{"formula": "rhombohedral BiAlO3", "sg": "No. 161", "case": "point defect Ag_{Al}, 1 in 8", "xc": "HSE06", "calculated width of the largest electronic gap close to E_F [eV]": 2.027, "calculated E_LUMO − E_HOMO [eV]": 2.024, "net μ_spin per cell [Bohr magnetons]": 2, "largest local spin magnetic moment μ_spin [Bohr magnetons]": 0.873}
{"formula": "2H-AgAlO2", "case": "point defect Re_{Al}, 1 in 8", "xc": "optB86b-vdW", "remark": "doubtful: it includes the strain energy of another functional's geometry", "substitutional energy [eV]": 7.10}
{"formula": "Sc2Rh5P2", "sg": "P4/mmm", "xc": "MGGAC", "mean density of states in a window of roughly ±0.4 eV centred on E_F [states/eV per atom]": 0.496}
{"formula": "Hf5MnSb2", "sg": "No. 140", "case": "(101)-oriented surface, 7.3 Å film", "xc": "PBEsol", "magnetization M [μB/atom]": 0.00}
{"formula": "ZrPdIn2", "sg": "No. 123", "case": "point defect Cd_{In}, 1 in 16", "xc": "HSE06", "mean density of states in a window of roughly ±0.4 eV centred on E_F [states/eV per atom]": 0.369}
{"formula": "TiPt4Se5Te5", "sg": "P3m1", "case": "Br substituting for Te (site 2 of 5), 1 in 15", "xc": "rVV10", "substitutional energy [eV]": -0.06}
{"formula": "CrAg8", "sg": "I4/mmm", "case": "(001) surface, 6.1 Å film", "xc": "r2SCAN", "remark": "doubtful", "mean density of states in a window of roughly ±0.2 eV centred on E_F [states/eV per atom]": 0.380}
{"formula": "La3AlO", "sg": "Pm-3m", "xc": "r2SCAN", "a [Å]": 5.039, "measured": "a = 5.032 Å (X-ray powder diffraction)"}
{"formula": "MgPb4S5", "sg": "No. 12", "case": "point defect Al_{Pb} (site 1 of 2), 1 in 12", "xc": "WC", "calculated width of the largest electronic gap close to E_F [eV]": 0.567, "calculated E_LUMO − E_HOMO [eV]": 0.000}
{"formula": "Sr3Nb2O8", "sg": "No. 166", "xc": "HSE06", "E_f [eV per atom]": -3.03}
{"formula": "epsilon-Ti2N", "case": "point defect Sr_{Ti}, 1 in 16", "xc": "PBEsol", "mean density of states in a window of roughly ±0.4 eV centred on E_F [states/eV per atom]": 0.601}
{"formula": "ScTe", "sg": "P63/mmc", "case": "Zr substituting for Sc, 1 in 16", "xc": "PET-OMAD-S (machine-learned potential)", "substitutional energy [eV]": 0.91}